Calculated properties

Mn2AlC [P63/mmc] by DFT-r2SCAN => largest local moment 2.34 Bohr magnetons, μ_0M_s 0.00 T, magnitude of the spin polarization at the Fermi level 0.00 %, energy advantage of parallel spin alignment over the best alternative arrangement -31 meV per magnetic atom
BaFe₂TiO₆ [No. 8] by r2SCAN+U => largest local moment 3.94 Bohr magnetons, μ_0M_s 0.24 T, energy advantage of parallel spin alignment over the best alternative arrangement -196 meV per magnetic atom
FeSnAs [No. 59] by r2SCAN+rVV10 => largest local moment 2.59 Bohr magnetons, μ_0M_s 0.48 T, magnitude of the spin polarization at the Fermi level 9 %
Cu₂IrO₄ [No. 2] by DFT-r2SCAN => largest local moment 0.56 Bohr magnetons, μ_0M_s 0.01 T, magnitude of the spin polarization at the Fermi level 1 %, energy advantage of parallel spin alignment over the best alternative arrangement -66 meV per magnetic atom
Mn₂Si [No. 216] by DFT-r2SCAN => largest local moment 3.33 Bohr magnetons, μ_0M_s 0.04 T, magnitude of the spin polarization at the Fermi level 32 %, energy advantage of parallel spin alignment over the best alternative arrangement -390 meV per magnetic atom
Ti₂TaVN₆ [No. 17] by DFT-r2SCAN => largest local moment 1.27 Bohr magnetons, μ_0M_s 0.00 T, magnitude of the spin polarization at the Fermi level 0.00 %, energy advantage of parallel spin alignment over the best alternative arrangement -65 meV per magnetic atom
La12Fe6Sn [Im-3] by DFT-r2SCAN => largest local moment 2.34 Bohr magnetons, μ_0M_s 0.00 T, magnitude of the spin polarization at the Fermi level 0.00 %, energy advantage of parallel spin alignment over the best alternative arrangement -22 meV per magnetic atom
delafossite CuFeO2 [R-3m] by r2SCAN+U+rVV10 => largest local moment 3.98 Bohr magnetons, μ_0M_s 0.00 T, energy advantage of parallel spin alignment over the best alternative arrangement -10 meV per magnetic atom; vs experimental value: ordered moment = 4.4 μB (delafosite, for Fe), saturation moment per atom = 1.25 μB (delafossite, rhombohedral, powder, in a saturating field, 8 K, pulsed-field magnetization)
Ru₃Ge₂ [No. 62] by DFT-r2SCAN => largest local moment 0.69 Bohr magnetons, μ_0M_s 0.26 T, magnitude of the spin polarization at the Fermi level 28 %, energy advantage of parallel spin alignment over the best alternative arrangement 13 meV per magnetic atom
Fe₆Be₆Al [No. 166] by DFT-r2SCAN => largest local moment 2.81 Bohr magnetons, μ_0M_s 1.33 T, magnitude of the spin polarization at the Fermi level 7 %, energy advantage of parallel spin alignment over the best alternative arrangement 97 meV per magnetic atom
ScTiO3 [R-3] by DFT-r2SCAN (remark: the magnetic order is undecided) => largest local moment 0.61 Bohr magnetons, μ_0M_s 0.21 T, energy advantage of parallel spin alignment over the best alternative arrangement 1 meV per magnetic atom
Cr₂Mo₂Te₅ [No. 2] by r2SCAN+rVV10 (remark: the magnetic order is undecided) => largest local moment 3.51 Bohr magnetons, μ_0M_s 0.34 T, magnitude of the spin polarization at the Fermi level 57 %, energy advantage of parallel spin alignment over the best alternative arrangement 0.0 meV per magnetic atom
MnHfO₃ [No. 185] by r2SCAN+U (remark: the magnetic order is undecided) => largest local moment 4.07 Bohr magnetons, μ_0M_s 0.32 T, energy advantage of parallel spin alignment over the best alternative arrangement -68 meV per magnetic atom
Mn2AlGe2 [P63/mmc] by DFT-r2SCAN => largest local moment 3.35 Bohr magnetons, μ_0M_s 0.00 T, magnitude of the spin polarization at the Fermi level 0.00 %, energy advantage of parallel spin alignment over the best alternative arrangement -28 meV per magnetic atom
Li₂FeF₄ [No. 123] by r2SCANh => largest local moment 3.49 Bohr magnetons, μ_0M_s 0.00 T, energy advantage of parallel spin alignment over the best alternative arrangement -50 meV per magnetic atom
FeCo₅Ga₆ [No. 71] by DFT-r2SCAN => largest local moment 1.65 Bohr magnetons, μ_0M_s 0.00 T, magnitude of the spin polarization at the Fermi level 0.00 %